Computed values

Compound; Symmetry; Case; experimental value; Theory; Result
trigonal Mo3Se2Te6Ti; P3m1; +2% uniaxial deformation along [1-100]; -; rVV10; "D(E) averaged from about 0.4 eV below to about 0.4 eV above E_F 0.325 states/eV per atom; strain energy 3.020 meV/atom; uniaxial stress (tension positive) 1.894 GPa"
monoclinic Ag2In2Se3Te; C2; -; -; HSE06; "a-axis lattice constant 13.57 Å; unit-cell edge length b 6.229 Å; lattice parameter c 6.295 Å; mass density 5.662 g/cm3; average nearest-neighbor distance 2.649 Å; conventional-cell β 116.8 deg"
monoclinic Au2C2FeMn3; Pm; -; -; r2SCAN+rVV10; calculated band-gap energy 0.00 eV
La5Ag; P4/mmm; +1% biaxial strain in the (110) plane; -; HSE06; lowest zone-center optical phonon frequency (negative if imaginary) 40.47 cm⁻¹
cubic BeHg3S4; P-43m; -; -; PET-OMat-S (machine-learned potential); "isotropic Poisson ratio (VRH) 0.323; speed of sound (longitudinal, polycrystalline) 3.643 km s⁻¹; transverse elastic wave velocity in the polycrystal 1.863 km s⁻¹; Debye temperature from elastic constants 218.1 K"
orthorhombic BaBiCaSn; Pmmm; -; -; PBEsol; "D(E) averaged from about 0.4 eV below to about 0.4 eV above E_F 0.514 states/eV per atom; Γ-point frequency of the computational cell's topmost phonon branch 147.6 cm⁻¹"
tetragonal AlGa2InP4; I-4; -; -; PBEsol; formation energy per atom -0.39 eV per atom
tetragonal Al2RhRu; P4/mmm; -; -; LDA; "D(E) averaged from about 0.2 eV below to about 0.2 eV above E_F 0.442 states/eV per atom; Fermi velocity averaged over the Fermi surface 5.462 10⁵ m/s"
cubic perovskite barium metasilicate; Pm-3m; -; -; MS-PBEl; V/N 11.1 Å³/atom
anatase titania; I41/amd; -; volume 12.01 Å³/atom (diffraction); PET-MAD-S 1.6+D3(BJ) (machine-learned potential); V/N 11.2 Å³/atom
rhombohedral AlO4ScZn; R3m; -; -; LDA; calculated band-gap energy 3.56 eV
cubic STO; -; -; "electronic permittivity 6.1 (from refractive index squared), refractive index 2.38 (cubic perovskite, at 633 nm, 298 K); SrTiO3 (phase not stated): size of the birefringence 0.0024 (single crystal, fully 18O-substituted, approximate low-temperature maximum, under 1.40 kV/cm along [110], rotating analyzer)"; r2SCAN+D3(BJ); "mean high-frequency relative permittivity 5.625; orientationally averaged refractive index in the long-wavelength limit 2.372; birefringence (n_e − n_o) 0.000"